When SnGeSi6O16 [C2/m] is calculated with r²SCAN, the mean interatomic distance between tin and its 6 nearest neighbouring atoms is 1.988 Å and the mean interatomic distance between germanium and its 6 nearest neighbouring atoms is 1.893 Å.
We ran PBE on a neutral Co-on-Al antisite (next to 6 Co and 2 Ni) in Co2NiAl3 [P-3m1] (36-atom cell) (remark: doubtful) and found that its total spin magnetic moment of the cell is 9.422 μB.
When ordered Ba0.5Sr0.5Zr0.5Ti0.5O3 [Pmm2] is calculated with PBE, the electron effective mass m* is 0.68 m0.
When a (100) slab of ruthenium diboride (RuB2) [Pmmn] (4.3 Å thick) is calculated with PW91 (remark: doubtful: it includes the strain energy of another functional's geometry), the surface energy is 2.71 J/m^2.
We ran PBE+D3(BJ) on a neutral C-on-Al antisite (next to 1 C and 3 N) in Al6C3N2 [R-3m] (33-atom cell) (remark: doubtful: the moment doesn't fit the electron count, so bands are partly filled on this k-mesh) and found that its theoretical largest eigenvalue gap in the neighborhood of the Fermi level is 1.321 eV and its theoretical energy of the lowest unoccupied state relative to the highest occupied state is 0.000 eV.
We ran LDA on elemental manganese (Mn) [Fm-3m] and found that its mean atomic volume is 10.1 Å³/atom. In experiments on Mn (I-43m), the volume is 12.21 Å³/atom (298 K, diffraction).
When a neutral vacancy on the S sublattice (site 3 of 3) in Pb6S5Se [P2/m] (supercell size: 24 atoms, reference: pure elements) is calculated with optB86b-vdW (remark: doubtful: it includes the strain energy of another functional's geometry), the formation energy is 2.58 eV.
We ran PBE on a (11-20) slab of lead tin selenide (PbSnSe2) [R-3m] (8.5 Å thick) (remark: doubtful: it includes the strain energy of another functional's geometry) and found that its surface energy is 0.22 J/m^2.
When neutral antisite Au on the In sublattice (4-fold site) in RbAu4In6 intermetallic [P-6m2] (periodic cell with 33 atoms) is calculated with SCAN (remark: doubtful), the DOS near EF (about ±0.4 eV) is 0.312 states/eV per atom.
When a (100) slab of magnesium metasilicate (MgSiO3) [C2/m] (12.6 Å thick) is calculated with LAK (remark: doubtful: it includes the strain energy of another functional's geometry), the surface energy is 0.37 J/m^2.
We ran PBE on Cd3CoS3Se [Amm2] and found that its mass per unit volume is 4.776 g/cc, its mean nearest-neighbor separation is 2.465 Å, its lattice parameter along the a axis is 4.112 Å, its lattice parameter b is 8.267 Å, its lattice parameter c is 11.69 Å and its mean interatomic distance between sulfur and its 4 nearest neighbouring atoms is 2.510 Å.
We ran PBEsol on Pb substituting for Ta (site 2 of 2) in Ta3Nb2 [C2/m] (1 in 15) and found that its DOS near EF (about ±0.4 eV) is 1.049 states/eV per atom.
We ran PBEsol on neutral interstitial H in lithium lanthanum gold oxide (LiLa4AuO8) [Cmmm] (supercell size: 28 atoms, reference: pure elements) and found that its formation energy is 0.51 eV.
We ran r²SCAN on neutral interstitial Li in carbon (C) [Fd-3m] (periodic cell with 32 atoms) and found that its theoretical largest eigenvalue gap in the neighborhood of the Fermi level is 4.212 eV and its theoretical energy of the lowest unoccupied state relative to the highest occupied state is 0.000 eV. In experiments on undoped C (diamond, Fd-3m), the band gap is 5.5 eV.
We ran PBEsol on neutral antisite S on the Se sublattice in ordered Mg0.4Zn0.6S0.8Se0.2 [R3m] (periodic cell with 40 atoms) and found that its theoretical largest eigenvalue gap in the neighborhood of the Fermi level is 1.879 eV and its theoretical energy of the lowest unoccupied state relative to the highest occupied state is 1.879 eV.
When 2H-tantalum disulphide is calculated with LDA, the DOS near EF (about ±0.2 eV) is 0.754 states/eV per atom.
When In substituting for Pb in ordered PbZr0.5Ti0.5O3 [Pmm2] (sublattice concentration 1/8) is calculated with PBE, the total spin magnetic moment of the cell is 1 μB and the largest atomic spin magnetic moment is 0.719 μB.
We ran optB86b-vdW on a (10-10) slab of Pd2In3 intermetallic [P-3m1] (12.0 Å thick) and found that its DOS near EF (about ±0.2 eV) is 0.392 states/eV per atom.
When As2BeGe2P2Zn [C2] is calculated with HSE06 (remark: doubtful: it includes the strain energy of another functional's geometry), the energy relative to the composition-weighted average of ZnGeAsP and BeGeAsP in their I212121 forms is 11.32 meV/atom.
We ran PBE+D3(BJ) on a sheet of niobium tungsten sulfide (NbWS4) [Pmmn] (N = 2 layers) and found that its E_vac − EF is 5.92 eV.
We ran optB88-vdW on a (100) slab of Lu2Pd2In intermetallic [P4/mbm] (11.4 Å thick) and found that its theoretical electronic band gap is 0.00 eV.
We ran PBEsol on marcasite-type ruthenium diphosphide and found that its G_VRH is 147.6 GPa, its polycrystalline Young's modulus (Hill) is 358.1 GPa, its VRH Poisson's ratio is 0.213, its longitudinal wave speed cL in a polycrystal is 8.005 km/s, its polycrystalline transverse sound velocity is 4.833 km/s and its Debye temperature (elastic) is 655.7 K.
When ScCoRh intermetallic [Imma] is calculated with LDA, the net magnetization is 0.07 μ_B/atom.
We ran PBE on CN4Ti5 [I4/m] and found that its lattice parameter along the a axis is 6.744 Å and its lattice parameter c is 4.267 Å.
When a neutral vacancy on the Zr sublattice (site 1 of 2) in ordered Hf0.25Zr0.5Ti0.25N [R3m] (supercell size: 32 atoms, reference: pure elements) is calculated with PBE, the formation energy is 2.34 eV.
We ran PET-OMAD-S (machine-learned potential) on Al substituting for Ge (site 2 of 5) in WGeSi [Cm] (1 in 15) and found that its ΔE_sub is -0.51 eV.
We ran EAM (force field) on a neutral single vacancy (site 2 of 2) in dhcp aluminium [P6_3/mmc] (supercell size: 48 atoms, reference: pure elements) and found that its formation energy is 0.76 eV.
When ordered In0.5Ga0.5Sb0.5As0.5 [R3m] is calculated with PBE+D3(BJ), the electronic DOS g(EF) is 0.103 states/eV per atom.
We ran LDA on a (001) slab of calcium dicarbide (CaC2) [I4/mmm] (15.8 Å thick) and found that its ionization potential (IP) is 6.09 eV.
We ran LDA on a (110) slab of tetragonal tungsten silicide (9.0 Å thick) and found that its surface energy is 2.58 J/m^2.
When a (10-10) slab of cadmium monosulfide (CdS) [P6_3/mmc] (9.9 Å thick) is calculated with PBE, the CBM depth below vacuum is 4.94 eV. In the lab, CdS (P63mc) shows an electron affinity of 4.5 eV (n-type).
When Bi substituting for Sn (site 4 of 4) in ordered Sn0.8Ge0.2SSe [P3m1] (25% Bi-doped) is calculated with PBE+D3(BJ), the lattice parameter along the a axis is 3.721 Å, the lattice parameter c is 29.35 Å, the average distance from the dopant site to its 6 nearest neighbors is 2.831 Å and the volume change per atom is 1.062 %.